Calculated properties

When orthorhombic PuCuTlSe₃ (#63) is calculated with r2SCAN+rVV10, the mean Tl Bader volume is 29.4 Å^3, the mean Cu Bader volume is 14.1 Å^3, the mean Pu Bader volume is 19.6 Å^3 and the mean Se Bader volume is 30.3 Å^3.
When tetragonal RhRu₃Ca₂Si₄ (#115) is calculated with r2SCAN, the g(EF) is 0.45 per eV per atom.
When cubic Zn₄Ir₄Sr₃ (#217) is calculated with r2SCAN, the Sr 4d partial density of states at the Fermi level per eV per Sr atom is 0.043, the Ir 5d partial density of states at the Fermi level per eV per Ir atom is 0.13 and the Zn 3d partial density of states at the Fermi level per eV per Zn atom is 0.003.
When monoclinic MnTlFrCl₄ (#11) is calculated with r2SCAN+U+rVV10, the electron band mass is 0.90 m_0.
In the lab, CoO2 (Cm) shows a volume of 10.12 Å³/atom (diffraction). When orthorhombic cobalt dioxide (CoO₂) (#60) is calculated with r2SCAN+U, the mean atomic volume is 8 A^3/atom.
When monoclinic Pd₂Ni₂Ti₂ZrAs₄ (#6) is calculated with r2SCAN, the n(Pd 4d) per atom summed over filled states is 9.1, the normalized first moment of the occupied Pd 4d projected density of states about EF is -4.09 eV, the n(As 4s) per atom summed over filled states is 1.6, the normalized first moment of the occupied As 4s projected density of states about EF is -12.19 eV, the n(As 4p) per atom summed over filled states is 3.8 and the normalized first moment of the occupied As 4p projected density of states about EF is -4.32 eV.
When La2GeSi2 (Cmcm) is calculated with r2SCAN, the elastic shear modulus is 39.5 GPa, the Young's modulus is 100 GPa, the negative ratio of transverse to axial strain is 0.27, the calculated density is 5.65 g/cm³, the bulk modulus (K) is 72.5 GPa and the universal anisotropic index is 0.50.
We ran r2SCAN+U+rVV10 on rhombohedral Mn₃MgI₈ (#166) and found that its maximum local spin magnetic moment μ_spin within a sphere is 4.63 Bohr magnetons.
When monoclinic HfAg₂Ba₂Se₅ (#12) is calculated with r2SCAN+rVV10, the Vzz at the Ag nucleus is 7.15 ×10²¹ V/m², the EFG asymmetry parameter η at the Ag site is 0.44, the Vzz at the Ba nucleus is -5.77 ×10²¹ V/m², the EFG asymmetry parameter η at the Ba site is 0.89, the size of the Ba NMR quadrupolar coupling CQ is 32.9 MHz and the highest NQR transition frequency for Ba is 18.5 MHz.
When monoclinic Sn₃PdCa₂ (#8) is calculated with r2SCAN, the mean Ca Bader volume is 15.2 Å^3, the mean Pd Bader volume is 27.3 Å^3 and the mean Sn Bader volume is 31.6 Å^3.
When triclinic Sr₂Sc₂B₄O₁₁ (#2) is calculated with r2SCAN, the shortest B–O distance is 1.35 Å, the shortest Sc–O distance is 2.03 Å and the shortest Sr–O distance is 2.53 Å.
We ran r2SCAN on tetragonal Mg₅Ca₂As₃N₂ (#139) and found that its bulk resistivity times mean free path along the axis where the product is largest is 64.5 ×10⁻¹⁶ Ω m².